First-principles data

LaPd4Cu (space group Cmmm)
functional: PET-OMat-S (machine-learned potential)
E<sub>form</sub>: -0.6 eV per atom

CrRh<sub>2</sub> (space group P6<sub>3</sub>/mmc)
functional: PBEsol+DMFT
highest long-lived on-site d-electron moment in the paramagnetic (PM) phase: 0.343 μB
instantaneous d-shell moment (maximum over sites): 2.095 μB
QP mass enhancement: 1.279

BiBr<sub>5</sub>INa<sub>2</sub>Tl (space group P1)
functional: DFT (r2SCAN)
ε(0): 12

ordered Mg<sub>0.8</sub>Zn<sub>0.2</sub>O (space group Immm), (010) biaxial strain, ε = -2%
functional: DFT (r2SCAN)
directionally averaged lattice thermal conductivity κ<sub>L</sub> at 300 K: 23.57 W/mK
isotropic average of the lattice thermal conductivity tensor at 300 K in the absence of isotopic disorder: 24.67 W/mK

Fe<sub>2</sub>MnPt<sub>5</sub> (space group I4/mmm)
functional: DFT (PBEsol)
remark: not the ground state; without LO-TO splitting
top zone-centre optical mode: 244 cm^-1

Be<sub>6</sub>OS<sub>5</sub> (space group P31m), ε<sub>biax</sub> = +1.6% in the (0001) plane, all other strains zero
functional: DFT (PBEsol)
remark: without LO-TO splitting
top zone-centre optical mode: 655 cm^-1

OPdSc<sub>3</sub> (space group I4/mcm)
functional: LDA (VWN)
density of states N(E) averaged over approximately E<sub>F</sub> ± 0.2 eV: 0.934 states/eV per atom

GaAl4P5 (space group I-4), -1.6% biaxial strain in the (001) plane
functional: DFT (r2SCAN)
unit cell dimension a: 8.508 Å
lattice constant c: 5.550 Å
D<sub>calc</sub>: 2.748 g cm⁻³
average nearest-neighbor distance ⟨d<sub>NN</sub>⟩: 2.354 Å
shortest bond length from Ga to its first coordination sphere: 2.355 Å
longest Ga bond length in the first coordination shell: 2.355 Å

Mn (space group R-3m), at a pressure of 15 GPa
functional: WC
density of states N(E) averaged over approximately E<sub>F</sub> ± 0.2 eV: 1.322 states/eV per atom
average Fermi velocity: 3.091 10⁵ m/s

zinc-blende Si<sub>0.5</sub>Ge<sub>0.5</sub> (space group F-43m)
functional: DFT (PBEsol)
Hill-averaged shear modulus G<sub>H</sub>: 57.32 GPa
E<sub>VRH</sub>: 139.1 GPa
stiffness matrix element C11: 138.1 GPa
stiffness matrix element C12: 52.47 GPa
stiffness matrix element C44: 69.67 GPa

Fe<sub>5</sub>W<sub>3</sub> (space group P4/mmm), at a pressure of 3 GPa
functional: DFT (PBEsol)
density of states N(E) averaged over approximately E<sub>F</sub> ± 0.2 eV: 0.812 states/eV per atom
electron spin polarization in an energy window around E<sub>F</sub>: 3.67 %
largest single-site spin moment (m<sub>max</sub>): 1.988 μB

GaInO<sub>4</sub>Zn (space group R3m), +1% strain applied along the [0001] axis
functional: PET-OMAD-S+D3(BJ) (machine-learned potential)
average volume per atom: 12 A^3/atom

rock-salt CdS (space group Fm-3m), +1% biaxial strain in the (110) plane
functional: hybrid DFT (HSE06)
computed band-gap energy: 1.2 eV
expt.: unstrained CdS (phase not stated): band gap 2.4 eV (direct, bulk)

ordered AlP<sub>0.75</sub>As<sub>0.25</sub> (space group R3m), at a pressure of 2 GPa
functional: GFN1-xTB (tight binding)
average volume per atom: 21 A^3/atom

Zr3Se4Te2 (space group P3m1)
functional: rVV10
frequency of the lowest Γ-point optical mode (negative values denote imaginary frequencies): 20.34 cm^-1

AgCuZn (space group P3m1)
functional: SevenNet-l3i5 (machine-learned potential)
Hill-averaged shear modulus G<sub>H</sub>: 24.43 GPa
E<sub>VRH</sub>: 68.36 GPa
stiffness matrix element C11: 141.1 GPa
stiffness matrix element C12: 94.52 GPa
stiffness matrix element C13: 92.07 GPa
stiffness matrix element C33: 185.3 GPa

NiSn (space group P6<sub>3</sub>/mmc)
functional: HISS
average volume per atom: 17 A^3/atom
expt.: volume 18.18 Å³/atom (diffraction)

SrAlO3 (space group Pm-3m), +1.5% shear strain between [110] and [001]
functional: DFT (r2SCAN)
frequency of the lowest Γ-point optical mode (negative values denote imaginary frequencies): 199.1 cm^-1

Y3Sc2AlN6 (space group C2/m)
functional: DFT (PBEsol)
bulk modulus: 186 GPa

CsCl-type CdLa (space group Pm-3m)
functional: DFT (PBEsol)
computed band-gap energy: 0.0 eV

SrPdAu4 (space group P-6m2)
functional: r2SCAN+SOC
average volume per atom: 21 A^3/atom

Br<sub>4</sub>Li<sub>2</sub>Mg (space group Cmmm), +1.5% [100]/[001] shear strain
functional: DFT (PBEsol)
E<sub>strain</sub>: 0.187 meV atom⁻¹
shear stress component: 0.174 GPa

YAgS2 (space group P-3m1), on the lattice of YAgSe2
functional: WC
computed band-gap energy: 1.7 eV

Rb2KTeH (space group P4/mmm), +1% uniaxial strain along [100]
functional: r2SCAN+D3(BJ)-ATM
remark: without LO-TO splitting
top zone-centre optical mode: 726 cm^-1

NbNi2 (space group P6/mmm), at 12 GPa
functional: hybrid DFT (HSE06)
average volume per atom: 12 A^3/atom

InY<sub>2</sub>Zn (space group P4/mmm)
functional: MACE-MPA-0 (machine-learned potential)
remark: without LO-TO splitting
top zone-centre optical mode: 137 cm^-1

Mo2WH3 (space group Cmcm)
functional: r2SCAN-L
E<sub>form</sub>: 0.1 eV per atom

GeLa<sub>2</sub>SnZn<sub>2</sub> (space group P-6m2)
functional: v2-sregTM
density of states N(E) averaged over approximately E<sub>F</sub> ± 0.2 eV: 0.715 states/eV per atom

PtRb<sub>2</sub>Se<sub>2</sub> (space group Immm)
functional: DFT (PBEsol)
frequency of the lowest Γ-point optical mode (negative values denote imaginary frequencies): 53.98 cm^-1
direction-averaged optical dielectric constant: 6.110
direction-averaged n(0): 2.472

Br<sub>6</sub>HgInRb (space group P312)
functional: hybrid DFT (HSE06)
computed band-gap energy: 3.3 eV

Cr3Ge (space group Pm-3n), -2% biaxial strain in the (001) plane
functional: PET-OMAD-S (machine-learned potential)
E<sub>strain</sub>: 15.28 meV atom⁻¹
average in-plane stress (tensile positive): -10.91 GPa

Hf<sub>2</sub>O<sub>7</sub>Pb<sub>3</sub> (space group I4/mmm), in the Ba<sub>3</sub>Hf<sub>2</sub>O<sub>7</sub> lattice
functional: revPBE0
frequency of the lowest Γ-point optical mode (negative values denote imaginary frequencies): -124.3 cm^-1